revPBE0 predicts that MgCa2NSb in P4/mmm, No. 123 has a cell volume per atom of 21.0 Å³/atom.

In experiments on unstrained HfGe2 (Cmcm), the volume is 18.03 Å³/atom (diffraction). HISS predicts that ZrSi2-type HfGe2 (+0.75% biaxial strain in the (001) plane) has a cell volume per atom of 17.8 Å³/atom.